Simulation summary

Within WC, Mo2Rh (space group Fm-3m) is found to have a density of states within about 0.2 eV of the Fermi level of 1.124 states/eV per atom and a mean Fermi velocity of 3.732 10⁵ m/s. L12 NbZn3 (space group Pm-3m) was studied in PBE, where its density of states within about 0.2 eV of the Fermi level equals 0.360 states/eV per atom and its mean Fermi velocity equals 5.331 10⁵ m/s. Within LDA, ordered GaAs0.2Sb0.8 (space group P4/mmm) (remark: doubtful) is found to have a density of states within about 0.2 eV of the Fermi level of 0.453 states/eV per atom. Within PBE, Ni2InSb (space group Pmn21) (uniaxially strained by +1% along [100]) is found to have a density of states within about 0.2 eV of the Fermi level of 0.370 states/eV per atom, an energy relative to the unstrained cell of 0.291 meV/atom and a uniaxial stress, positive in tension of 0.351 GPa. Within PBEsol, AgRu3 (space group Pm-3m) (lattice parameters set to Ru3Rh values) is found to have a density of states within about 0.2 eV of the Fermi level of 1.448 states/eV per atom, a mean Fermi velocity of 3.539 10⁵ m/s, a spin polarisation near the Fermi level of 16.86 % and a largest spin moment on one atom of 0.412 μB. In the lab, CaSn (Cmcm) shows a melting point of 1283 K. Within r2SCAN, CaSn (space group Cmcm) is found to have a density of states within about 0.2 eV of the Fermi level of 0.416 states/eV per atom and a melting point of 1318 K. MgBNi3 (space group Pm-3m) (lattice parameters set to MgCNi3 values) was studied in PBE, where its density of states within about 0.2 eV of the Fermi level equals 0.740 states/eV per atom, its largest spin moment on one atom equals 0.000 μB, its Drude plasma energy (mean over directions) equals 3.984 eV and its resistivity times mean free path, ρλ (mean over directions) equals 9.287 10⁻¹⁶ Ω m². In the lab, Ag (Fm-3m) shows a shear modulus of 30.3 GPa (293 K, isotropic aggregate), a Young's modulus of 79 GPa (polycrystal, 291 K, worked, static or longitudinal vibrations), a C11 of 124 GPa (single crystal, 300 K) and a C12 of 93.4 GPa (fcc, 298 K). Within r2SCAN, Ag (space group Fm-3m) is found to have a density of states within about 0.2 eV of the Fermi level of 0.258 states/eV per atom, a mean Fermi velocity of 14.68 10⁵ m/s, a shear modulus (Hill average) of 30.89 GPa, a Young's modulus (Hill average) of 84.37 GPa, an elastic constant C11 of 126.5 GPa and an elastic constant C12 of 93.54 GPa. HfNiSi2 (space group Pmn21) (+1% isotropic strain within the (001) plane) was studied in WC, where its density of states within about 0.2 eV of the Fermi level equals 0.297 states/eV per atom, its energy relative to the unstrained cell equals 2.778 meV/atom and its mean in-plane stress, positive in tension equals 3.113 GPa. SnBiSbS4 (space group R3m) (lattice parameters set to SnBiSbSe4 values) was studied in r²SCAN+rVV10 (remark: doubtful), where its density of states within about 0.2 eV of the Fermi level equals 0.100 states/eV per atom. ThPtPb (space group P-62m) (lattice parameters set to ThCoPb values) was studied in PBEsol, where its density of states within about 0.2 eV of the Fermi level equals 0.902 states/eV per atom. Within PBEsol, W2NiCuAl4 (space group P4/mmm) (+1.6% biaxial strain in the (001) plane) is found to have a density of states within about 0.2 eV of the Fermi level of 0.680 states/eV per atom, an energy relative to the unstrained cell of 3.929 meV/atom and a mean in-plane stress, positive in tension of 3.182 GPa. Within PBEsol, TiAgPt2 (space group P4/mmm) (lattice parameters set to TiAgAl2 values) is found to have a density of states within about 0.2 eV of the Fermi level of 1.074 states/eV per atom, a mean Fermi velocity of 2.174 10⁵ m/s, a spin polarisation near the Fermi level of 49.11 %, a largest spin moment on one atom of 0.490 μB, a Drude plasma energy (mean over directions) of 3.586 eV and a Drude plasma energy (in the basal plane) of 3.174 eV. Within PBE, TiOsP (space group P-62m) (-1% isotropic strain within the (10-10) plane) (remark: doubtful: the average over energy may be far from the value at the Fermi level itself, and can even change the other way) is found to have a density of states within about 0.2 eV of the Fermi level of 0.712 states/eV per atom. ordered Mo0.5W0.5N (space group P-6m2) (+2% isotropic strain within the (0001) plane) was studied in PBE, where its density of states within about 0.2 eV of the Fermi level equals 0.544 states/eV per atom. ZrHfGe2Si2 (space group C2) (lattice parameters set to ZrTiGe2Si2 values) was studied in PBE, where its density of states within about 0.2 eV of the Fermi level equals 0.306 states/eV per atom.